DFT results

| crystal | symmetry | theory | average volume per atom [Å^3/atom] | observed |
|---|---|---|---|---|
| monoclinic NaO2 | P2_1/c, no. 14 | GGA-PBE | 14.1 | NaO2 (Pnnm): volume = 13.53 Å³/atom (diffraction) |
| trigonal RbCu3PdO6 | P-3m1, no. 164 | r²SCAN | 18.1 | - |